Simulation summary

Calculations on HfZrTiN3 [P3m1] (+0.75% biaxial strain in the (0001) plane) with GGA-PBE yield a volume per atom of 11.3 Å^3/atom.

With mBJ, we obtain for GaLuO<sub>3</sub> [R3c, rhombohedral] (remark: doubtful) a m<sub>h</sub>* (harmonic average over directions) of 7.135 m0.

Calculations on ordered Zr<sub>0.25</sub>Ti<sub>0.75</sub>Si<sub>0.75</sub>Ge<sub>0.25</sub> [Pm, monoclinic] with PET-OMAD-S (machine-learned potential) yield a lowest zone-centre optic mode frequency (negative when imaginary) of 140.5 1/cm.

With GGA-PBE, we obtain for GaAlO<sub>3</sub> [Pmn2<sub>1</sub>, orthorhombic] (+1% biaxial strain in the (001) plane) a volume per atom of 14.2 Å^3/atom.

Calculations on ordered W<sub>0.5</sub>Mo<sub>0.5</sub>VO<sub>5</sub> [P-4, tetragonal] with r2SCAN meta-GGA (remark: doubtful) yield a m<sub>h</sub>* (harmonic average over directions) of 2.825 m0.

With GGA-PBE, we obtain for ZrNbN<sub>2</sub> [P-6m2, hexagonal] a mass density of 7.805 g/cm^3, a nearest-neighbor distance averaged over all atoms of 2.231 Å, a unit-cell parameter a of 3.063 Å and a c-axis length of 5.556 Å.

Calculations on Sc<sub>6</sub>InN<sub>7</sub> [R-3m, rhombohedral] (+4.5% biaxial strain in the (0001) plane) with GGA-PBE yield a calculated band gap E<sub>g</sub> of 0.18 eV.

With GGA-PBEsol, we obtain for GaAlInB5N8 [Pm] (-0.75% biaxial strain in the (001) plane) a CBM effective mass of 0.82 m0.

With GGA-PBEsol, we obtain for Cs<sub>2</sub>NiO<sub>2</sub> [I4/mmm, tetragonal] a calculated band gap E<sub>g</sub> of 1.03 eV.

Calculations on RhNi<sub>2</sub> [P-3m1, trigonal] with GGA-PBE (remark: without LO-TO splitting) yield a top zone-centre optical mode of 265 1/cm.

Calculations on Cd<sub>3</sub>Zn<sub>3</sub>SSe<sub>5</sub> [P3m1, trigonal] with PET-OMAD-S (machine-learned potential) (remark: without LO-TO splitting) yield a top zone-centre optical mode of 310 1/cm.

With LAK, we obtain for Fe<sub>2</sub>PtNi [Pmmm, orthorhombic] (+1.6% biaxial strain in the (010) plane, other dimensions held) a magnetic moment of 1.80 μB/atom.

With DFT-LDA, we obtain for Pb4SSeTe2 [P2/m] (+3.6% shear strain between [100] and [010]) a strain-induced change in total energy of 4.041 meV atom⁻¹ and a shearing stress of 1.248 GPa.

Calculations on Ni<sub>2</sub>Ge [Pnma, orthorhombic] (+4.5% shear strain between [010] and [001]) with GGA-PBE yield a strain-induced change in total energy of 2.540 meV atom⁻¹ and a shearing stress of 1.585 GPa.

With r2SCAN meta-GGA, we obtain for TaW3Mo2N6 [P3m1] a DOS within ~0.4 eV of E<sub>F</sub> of 0.490 states/eV per atom.

Calculations on ordered Mg<sub>0.25</sub>Cd<sub>0.25</sub>Zn<sub>0.5</sub>O [P-42m, tetragonal] with PBE0@PBE yield a calculated band gap E<sub>g</sub> of 3.03 eV.

With r2SCAN meta-GGA, we obtain for B1 BaTe a mass density of 4.997 g/cm^3, a nearest-neighbor distance averaged over all atoms of 3.531 Å, a unit-cell parameter a of 7.062 Å and a mean distance between the tellurium site and the 6 closest atoms of 3.531 Å. When it is measured, the density is 5.13 g/cm³ (298 K) and a = 6.986 Å (NaCl type).

With r2SCAN+rVV10, we obtain for Ge2SiC [P3m1] (at 0.5 GPa) a DOS within ~0.2 eV of E<sub>F</sub> of 0.373 states/eV per atom and a mean Fermi velocity ⟨v<sub>F</sub>⟩ of 6.895 10⁵ m/s.

With HSE06@PBE, we obtain for AlB4N5 [Cm] a calculated E<sub>g</sub> (direct) of 4.306 eV.

Calculations on Sn3Ge5 [P-43m] with DFT-LDA yield a volume per atom of 25.9 Å^3/atom.

Calculations on YNi<sub>4</sub>Al [P-6m2, hexagonal] (+2% biaxial strain in the (10-10) plane) with SevenNet-0 (machine-learned potential) yield a strain-induced change in total energy of 7.602 meV atom⁻¹ and an average of the two in-plane principal stresses (tension taken as positive) of 4.165 GPa.

Calculations on MnPS<sub>3</sub> [C2/m, monoclinic] with HSE06 hybrid DFT (remark: not the ground state) yield a maximum local spin moment of 4.473 μ_B. In experiments on MnPS3 (C2/m), the ordered moment is 4.43 μB (for Mn, by neutron diffraction).

With GGA-PBEsol, we obtain for AgPdCuBi [P3m1, trigonal] a DOS within ~0.2 eV of E<sub>F</sub> of 0.374 states/eV per atom and a mean Fermi velocity ⟨v<sub>F</sub>⟩ of 7.561 10⁵ m/s.

Calculations on cubic SrTiO3 [Pm-3m] (+1.6% biaxial strain in the (001) plane, other dimensions held) with PBE0 yield a calculated E<sub>g</sub> (direct) of 4.329 eV. As measured, unstrained SrTiO3 (cubic perovskite, Pm-3m) has a smallest direct gap of 3.75 eV (Γ-Γ).

Calculations on ZrPdS<sub>4</sub> [P2/m, monoclinic] (+2.4% biaxial strain in the (100) plane) with vdW-DF yield a calculated E<sub>g</sub> (direct) of 0.663 eV.

Calculations on TiSeN<sub>2</sub>S [I-4m2, tetragonal] with PET-MAD-S 1.6 (machine-learned potential) yield a volume per atom of 14.4 Å^3/atom.

Calculations on Li<sub>4</sub>NiHg<sub>2</sub>Sn [R3m, rhombohedral] (+1.6% uniaxial strain along [0001], other dimensions held) with r2SCAN meta-GGA yield a DOS within ~0.2 eV of E<sub>F</sub> of 0.327 states/eV per atom, a strain-induced change in total energy of 0.982 meV atom⁻¹ and an applied uniaxial stress (σ > 0 for tension) of 1.454 GPa.

Calculations on La<sub>3</sub>Ni<sub>2</sub>Ga<sub>2</sub> [Pbcm, orthorhombic] with GGA-PBE yield a heat of formation of -0.52 eV/atom.

Calculations on BeMn<sub>2</sub>S<sub>2</sub>Se [P3m1, trigonal] with GGA-PBE (remark: not the ground state) yield a mass density of 3.555 g/cm^3, a nearest-neighbor distance averaged over all atoms of 2.289 Å, a unit-cell parameter a of 3.798 Å, a c-axis length of 9.795 Å and a mean distance between the manganese site and the 4 closest atoms of 2.451 Å.

Calculations on WNi [R-3m, rhombohedral] with SevenNet-l3i5 (machine-learned potential) (remark: doubtful: the cell is unstable against strain in DFT) yield a polycrystalline shear modulus in the Voigt-Reuss-Hill approximation of 65.51 GPa, an isotropic Young's modulus in the Voigt–Reuss–Hill (VRH) scheme of 181.9 GPa, a C<sub>11</sub> of 376.2 GPa, a C<sub>12</sub> of 233.9 GPa, a C<sub>13</sub> of 197.6 GPa and a C<sub>33</sub> of 434.7 GPa.

Calculations on ZnGeSi2P4 [I-4] with GGA-PBE yield a heat of formation of -0.08 eV/atom.

With GGA-PBEsol, we obtain for SrSnCrNbO<sub>6</sub> [F-43m, cubic] (remark: not the ground state) a magnetic moment of 0.30 μB/atom.